PtCuAl4 (space group Cmmm) by PBE => DOS within ~0.2 eV of E_F 0.330 states/eV per atom
face-centered cubic Ta by r²SCAN => density ρ 16.08 g/cm^3, mean nearest-neighbour distance 2.978 Å, lattice parameter a 4.212 Å, shortest interatomic distance involving Ta 2.978 Å [measured: Ta (phase not stated): density 16490 kg/m³, or 16.49 g/cm³ (100 K)]
Fe3TlSe3 (space group P63/m, No. 176), FM ordering by PBE => lattice parameter a 8.946 Å, lattice parameter c 4.199 Å, density ρ 6.949 g/cm^3, mean nearest-neighbour distance 2.574 Å
Pb2CdCl6 (space group I4/mmm, No. 139) by r²SCAN => formation enthalpy -1.2 eV per atom
GeSe, sheet, +0.5% biaxial strain in its plane by r²SCAN => strain energy 0.102 meV/atom, mean in-plane 2D stress (positive = tensile) 0.253 N/m
SnZnSSe (space group R3m) by MACE-MPA-0 (machine-learned potential) (remark: without LO-TO splitting) => highest phonon wavenumber at q = 0 (without LO–TO splitting) 271 cm-1
ScAuC2 (space group P4/nmm) by PET-OMat-S (machine-learned potential) => lowest optical phonon frequency at Γ (imaginary shown as negative) -223.4 cm-1
rutile-type ZrO2 (space group P42/mnm, No. 136), -2.25% isotropic strain within the (001) plane by rigid-ion Morse (force field) => strain energy 18.64 meV/atom, mean in-plane normal stress in the tension-positive convention -10.62 GPa
Sr2TiMnO6 (space group P4/mmm, No. 123), at 12 GPa by r²SCAN (remark: not the ground state; doubtful) => DOS within ~0.2 eV of E_F 0.040 states/eV per atom, spin polarisation of the electronic states near the Fermi level -23.64 %
ordered Ga0.5Al0.5P0.5Sb0.5 (space group P3m1, No. 156) by PBE => V/N 25 Å³ per atom
IrNi3Ge2Si2 (space group Pm) by PBE => formation enthalpy -0.4 eV per atom
TiNiSi2 (space group P4/mmm) by r²SCAN => DOS within ~0.2 eV of E_F 0.437 states/eV per atom, mean carrier speed at the Fermi energy 4.562 10⁵ m/s
ordered Mo0.5W0.5O3 (space group P4mm, No. 99), -2.4% isotropic strain within the (001) plane by PBE (remark: doubtful) => strain energy 18.07 meV/atom
cubic Laves phase LaNi2, +0.5% isotropic strain within the (110) plane by PET-OMat-S (machine-learned potential) => V/N 17 Å³ per atom [measured: unstrained LaNi2 (Fd-3m): volume 16.56 Å³/atom (diffraction)]
BaGe (space group P63/mmc, No. 194), from an initial WZ structure by LDA => DOS within ~0.2 eV of E_F 2.530 states/eV per atom, energy relative to the Cmcm phase 914.9 meV/atom
TiNb2N3 (space group P-3m1) by PBEsol => formation enthalpy -1.4 eV per atom
Sb2SeTe2 (space group R3m, No. 160) by HSE06 => computed band gap 0.7 eV [measured: Sb2SeTe2 (alloy, R-3m): band gap 0.42 eV (98 K, FTIR)]
Ag (space group Fm-3m, No. 225) by PBEsol => polycrystalline transverse sound velocity 1.792 km/s, θ_D from the mean sound velocity 235.6 K [measured: transverse speed of sound 1.61 km/s (polycrystal, 295 K), Debye temperature 215 K (representative value)]
MoCo3 (space group Pm-3m, No. 221) by PBE => DOS within ~0.2 eV of E_F 0.822 states/eV per atom, mean carrier speed at the Fermi energy 2.380 10⁵ m/s, spin polarisation of the electronic states near the Fermi level -5.65 %, maximum local spin moment 0.277 Bohr magnetons
TaW2 (space group Fmmm), +1.5% biaxial strain in the (001) plane by LDA => computed band gap 0.0 eV
SnPtS4 (space group C2/m, No. 12) by optB88-vdW => harmonic mean of the directional hole effective masses 0.570 mₑ, G_Hill 24.58 GPa, Young's modulus E in the Hill approximation 61.24 GPa, ν_H 0.246
Li2NbBiO6 (space group R-3, No. 148) by PBE => lattice parameter a 5.266 Å, lattice parameter c 14.46 Å, density ρ 5.905 g/cm^3, mean nearest-neighbour distance 1.988 Å, d_min(O–first shell) 1.969 Å, largest O–ligand distance in the first coordination shell 2.136 Å
HgSiN2 (space group P3m1, No. 156) by r²SCAN => V/N 12 Å³ per atom
SnTe2 (space group Fd-3m, No. 227) by PBE => DOS within ~0.4 eV of E_F 0.641 states/eV per atom